With r²SCAN, we obtain for rhombohedral Zr2W2C3 in R3m (+1% biaxial strain in the (0001) plane) a strain normal to the (0001) plane of -0.776 %.

With PBE, we obtain for α-quartz GeO2 a formation energy of -1.43 eV/atom. Experimentally, GeO2 (P3221) has a formation enthalpy of -550 kJ/mol (298 K, thermochemical tables).